Simulation summary

| Crystal | Symmetry | System | Theory | Remark | Result | observed |
|---|---|---|---|---|---|---|
| ordered Ga<sub>0.75</sub>Al<sub>0.25</sub>N | No. 156 | +1% biaxial strain in the (10-10) plane, other dimensions held | HSE06@PBE | - | calculated smallest direct gap 3.434 eV | Ga0.75Al0.25N (alloy, P63mc): band gap = 3.95 eV (film, 106 nm, 300 K, spectroscopic ellipsometry) |
| Si<sub>3</sub>C | No. 160 | -3% uniaxial strain along [0001], other dimensions held | PBEsol | - | DOS within ~0.2 eV of E<sub>F</sub> 0.210 states/eV per atom; avg. Fermi velocity v<sub>F</sub> 7.995 10⁵ m/s | - |
| fluorite-type Al<sub>2</sub>Pt | - | - | r2SCAN | - | bulk modulus B 143 GPa | - |
| TiTaAl<sub>6</sub> | No. 12 | - | PET-OMAD-S (machine-learned potential) | without LO-TO splitting | highest-frequency Γ mode without LO–TO splitting 341 cm⁻¹ | - |
| BiSbI<sub>6</sub> | No. 146 | - | HSE06@PBE | - | calculated band gap 2.73 eV | - |
| KLaSn<sub>2</sub>O<sub>6</sub> | No. 123 | +6.75% shear strain between [110] and [001] | MACE-MPA-0+D3(BJ) (machine-learned potential) | - | E<sub>strain</sub> 14.49 meV per atom; τ<sub>shear</sub> 5.098 GPa | - |
| LiPtIn2 | Fm-3m | - | PBE | - | length of lattice vector a 6.613 Å; density ρ 9.912 g/cm³; average nearest-neighbor distance 2.864 Å | - |
| HgB<sub>2</sub>TiO<sub>6</sub> | No. 148 | -0.75% biaxial strain in the (0001) plane | MACE-MPA-0 (machine-learned potential) | - | E<sub>strain</sub> 1.044 meV per atom; mean in-plane normal stress in the tension-positive convention -2.050 GPa | - |